Task: estimate the r2SCAN result for RhMnP (space group P-62m).
Answer: cell volume per atom 13 Å³/atom

Task: estimate the r2SCAN result for AlSbO4 (space group I4_1md).
Answer: cell volume per atom 10 Å³/atom

Q: What does r2SCAN+rVV10 give for ThNI (space group P4/nmm)?
A: The cell volume per atom is 26 Å³/atom.

Q: What does r2SCAN+rVV10 give for LuSbTe (space group P4/nmm)?
A: The cell volume per atom is 27 Å³/atom.

When Sm2O3 (C2/m) is measured, the volume is 14.97 Å³/atom (diffraction).
Q: What does r2SCAN give for Sm2O3 (space group C2/m)?
A: The cell volume per atom is 15 Å³/atom.

Task: estimate the PBE result for Rb3Cu4Se4 (space group C2/m).
Answer: cell volume per atom 26 Å³/atom

Task: estimate the r2SCAN result for Mo4BaAs2 (space group Cmmm).
Answer: cell volume per atom 20 Å³/atom

Experimentally, YPS4 (I41/acd) has a volume of 22.47 Å³/atom (diffraction).
Task: estimate the r2SCAN+rVV10 result for YPS4 (space group C2/m).
Answer: cell volume per atom 25 Å³/atom

Q: What does r2SCAN give for Sn2CuIrTi2 (space group I-42d)?
A: The cell volume per atom is 19 Å³/atom.

Q: What does r2SCAN give for tetradymite-type Hf2PTe2?
A: The cell volume per atom is 26 Å³/atom.

In the lab, MgCa2Si2O7 (P-421m) shows a volume of 12.81 Å³/atom (300 K, diffraction).
Q: What does r2SCAN give for melilite-type MgCa2Si2O7?
A: The cell volume per atom is 13 Å³/atom.

When LuK3Si2O7 (P63/mmc) is measured, the volume is 15.09 Å³/atom (diffraction).
Q: What does r2SCAN give for LuK3Si2O7 (space group P6_3/mmc)?
A: The cell volume per atom is 15 Å³/atom.

Task: estimate the r2SCAN result for CsZnVO4 (space group Pna21).
Answer: cell volume per atom 18 Å³/atom

Measurements on Ta2O5 (Pmmm) find a volume of 12.73 Å³/atom (diffraction).
Task: estimate the r2SCAN result for B-Ta2O5.
Answer: cell volume per atom 12 Å³/atom

In the lab, Mg2GeO4 (Fd-3m) shows a volume of 10.01 Å³/atom (diffraction).
Task: estimate the r2SCAN result for Mg2GeO4 (space group Fd-3m).
Answer: cell volume per atom 10 Å³/atom

Q: What does r2SCAN give for CdK2SiO4 (space group P2_1)?
A: The cell volume per atom is 16 Å³/atom.